NpS2 [Fm-3m] | r²SCAN | net magnetic moment μ: 1.00 μB per atom
cubic Sr2SnSiO6 [Fm-3m, No. 225] | r²SCAN | volume: 11.4 Å³/atom
Li3CuCl4 [I4/mmm] | r²SCAN+rVV10 | theoretical density: 2.88 g/cm^3 | decomposition energy (negative if stable): 49 meV per atom | E_coh: 3.48 eV atom⁻¹
LuPtZn [Pnma], wavelength: 633, thickness: 10 | PBEsol | b* color value (+ yellow, − blue): 4 | chroma C*: 4 | solar absorption efficiency of a flat surface: 39 % | visible light transmittance of a film 10 nm thick: 28 % | hyperbolic bandwidth: 0.00 eV | reflectance difference between polarizations at 633 nm: 26 points
tetragonal ZrFe2Si2 [I4/mmm, No. 139] | r²SCAN | net magnetic moment μ: 0.00 μB per atom
rhombohedral copper chromium diselenide [R3m, No. 160] | HSE06 | ΔEf: -0.65 eV atom⁻¹
CsMgF3 [Pm-3m] | HSE06 | ΔEf: -3.28 eV atom⁻¹
cubic lithium bismuthide | HSE06 | net magnetic moment μ: 0.00 μB per atom
rutile chromium dioxide | r²SCAN+rVV10 | volume: 9.3 Å³/atom; vs observed: volume = 9.50 Å³/atom (diffraction)
Pb2ZrTiO6 [I4mm] | HSE06 | volume: 13.6 Å³/atom
tetragonal NbSiSb [P4/nmm, No. 129] | r²SCAN | theoretical density: 7.34 g/cm^3 | decomposition energy (negative if stable): -26 meV per atom | E_coh: 4.99 eV atom⁻¹ | D(EF): 0.15 per eV per atom
cubic Cs2GaSbCl6 [Fm-3m, No. 225] | r²SCAN+rVV10 | ΔEf: -1.59 eV atom⁻¹
orthorhombic Rb3Au7 [Cmmm, No. 65] | PBEsol | theoretical density: 10.12 g/cm^3 | D(EF): 0.23 per eV per atom
orthorhombic TaPd2 [Immm, No. 71] | phonons alone in PBEsol, at 300 K | electron mean free path λ (300 K): 8.4 nm
monoclinic TaNbO4Br2 [P21/m, No. 11] | r²SCAN+rVV10 | average electron effective mass: 0.55 m₀
KSmHf2O6 [Pmc21], no spin | r²SCAN | ΔEf: -3.54 eV atom⁻¹